Within PET-OMat, Reuss's bound at 300 K, on a structure that the potential relaxed and DFT didn't, alpha-AlC2Ti3 is found to have a bulk modulus of 147 GPa. As measured, it has a bulk modulus of 165 GPa (sound velocities).

Heusler AlPd2Zr (space group No. 225) was studied in r2SCAN+rVV10, where its formation energy equals -0.82 eV/atom.

Within optB88-vdW, spinel Cr2HgS4 is found to have a volume of 19.7 Å³/atom.

benitoite (BaO9Si3Ti) was studied in PET-OMAD, Reuss's bound at 300 K, on a structure that the potential relaxed and DFT didn't, where its bulk modulus equals 105 GPa. Experiment gives BaO9Si3Ti (P-6c2) a bulk modulus of 117.9 GPa (benitoite, low-pressure hexagonal, single crystal, single-crystal X-ray diffraction compression).

Within optB88-vdW, AlSc2 (space group No. 194) is found to have a formation energy of -0.38 eV/atom.

Within revTPSS, pretulite (O4PSc) is found to have a theoretical least direct gap of 5.13 eV.

dwornikite (NiSO4·H2O) was studied in r2SCANh, where its theoretical least direct gap equals 5.00 eV.

Within r2SCAN0, BaS5Sn2 (space group No. 56) is found to have a theoretical band gap of 3.59 eV. Experiment gives BaS5Sn2 (orthorhombic) a band gap of 2.35 eV (single crystal, approximate value).

Within HISS, CsCuS6 (space group No. 2) (r2SCAN+rVV10 optimized structure) is found to have a theoretical least direct gap of 2.43 eV. In experiments on CsCuS6 (P-1), the band gap is 2.2 eV.

Co3S4 (space group No. 227) was studied in r2SCAN0, where its formation energy equals -0.71 eV/atom. In the lab, it shows a formation enthalpy of -358.99 kJ/mol (298 K).

BH4Na (space group No. 137) was studied in LAK, where its formation energy equals -0.42 eV/atom. In the lab, BH4Na (Fm-3m) shows a formation enthalpy of -45.63 kcal/mol, or -0.3298 eV/atom (298 K).

rocksalt MgS was studied in vdW-DF3-opt2, where its volume equals 17.6 Å³/atom. Experimentally, it has a volume of 17.61 Å³/atom (diffraction).

lithiophilite (LiMnO4P) was studied in r2SCAN+U, where its theoretical band gap equals 4.30 eV.

delafossite CuGaO2 (space group R-3m) was studied in rev-vdW-DF2, where its formation energy equals -1.43 eV/atom.

Within r2SCAN+D3, AlHO2 (space group No. 31) is found to have a volume of 7.0 Å³/atom. As measured, it has a volume of 7.05 Å³/atom (diffraction).

WCl4 (space group C2/m) was studied in PBE0, where its magnetic moment equals 0.00 μB/atom.

AuCu3-type LuPt3 was studied in rev-vdW-DF2, where its volume equals 16.7 Å³/atom. In the lab, it shows a volume of 16.33 Å³/atom (diffraction).

S11Ta2Tl4 (space group No. 2) was studied in LAK, where its formation energy equals -0.74 eV/atom.

Within HSEsol, B4Li2O7 (space group No. 110) is found to have a bulk modulus of 40 GPa.

willemite-type GeO4Zn2 was studied in MS2, where its lattice constant a equals 14.259 Å and its lattice constant c equals 9.516 Å. As measured, it has a = 14.233, c = 9.526 Å (undoped, XRD Rietveld refinement).

Ga4Se7Sn (space group No. 7) was studied in r²SCAN, where its cohesive energy equals 3.37 eV per atom.

zincblende BrCu was studied in optB88-vdW, where its theoretical band gap equals 0.42 eV. As measured, it has a band gap of 3.08 eV (γ, 0 K, direct).

perovskite DyFeO3 was studied in HSEsol (remark: in its own antiferromagnetic order; 4f moments left out), where its magnetic moment equals 0.00 μB/atom.

half-Heusler PtSbY was studied in vdW-DF-cx, where its lattice constant a equals 6.545 Å. In experiments on it, a = 6.532 Å (powder).